- Zn4SSeTe2 (I-42m): DFT (PBEsol) volumetric mass density 5.401 g/cm³, avg. NN distance rNN 2.434 Å, lattice parameter a 5.790 Å, lattice parameter c 11.51 Å, mean distance between the zinc site and the 4 closest atoms 2.506 Å
- FeRhAu (P4/nmm): DFT (PBEsol) heat of formation 0.1 eV atom⁻¹
- ordered Rb2K0.5Na0.5Sb (P-6m2): r2SCAN meta-GGA heat of formation -0.5 eV atom⁻¹
- ordered NbSn1.5Ge0.5 (Fdd2): r2SCAN+rVV10 (remark: doubtful: it includes the strain energy of another functional's geometry) heat of formation -0.1 eV atom⁻¹
- Tl2VSCl5 (I4mm): LAK (remark: doubtful: it includes the strain energy of another functional's geometry) heat of formation -1.3 eV atom⁻¹
- Nb2RhCu3Al2 (P3m1): HSE06 hybrid DFT DOS within ~0.2 eV of EF 0.387 states/eV per atom
- SrPd2CdAl (I-4m2), keeping the SrPd2GaAl lattice: r2SCAN meta-GGA avg. NN distance rNN 2.731 Å, mean distance between the cadmium site and the 4 closest atoms 2.594 Å
- Ce2IrRh5B2 (I4/mmm): r2SCAN meta-GGA DOS within ~0.2 eV of EF 2.029 states/eV per atom, spin polarisation of the electronic states near the Fermi level 49.35 %, largest on-site spin moment 0.130 μ_B
- InZr4SnN4 (Cm): r2SCAN meta-GGA DOS within ~0.2 eV of EF 0.296 states/eV per atom
- Al4B3P3As4 (R3m), +0.75% uniaxial strain along [0001]: SCAN computed electronic band gap 0.7 eV
- VW3S4Te4 (P3m1): rVV10 (remark: doubtful) largest on-site spin moment 0.666 μ_B
- ThSi2-type yttrium disilicide, +0.5% equibiaxial strain in (110): DFT (PBEsol) volume per atom 19 A^3/atom [experiment: unstrained YSi2 (P6/mmm): volume = 17.53 Å³/atom (diffraction)]
- MnCo3Pt2Ni2 (P-4m2), at 8 GPa: HSE06 hybrid DFT volume per atom 12 A^3/atom
- PuIr2Si2 (P4/nmm), +0.75% uniaxial deformation along [110]: r2SCAN meta-GGA (remark: not the ground state) volume per atom 17 A^3/atom
- CrB-type YGe (Cmcm): HSE06 hybrid DFT DOS within ~0.2 eV of EF 0.394 states/eV per atom, Fermi-surface average of vF 6.011 10⁵ m/s
- Ge2PbS3 (P-3m1): LAK heat of formation -0.3 eV atom⁻¹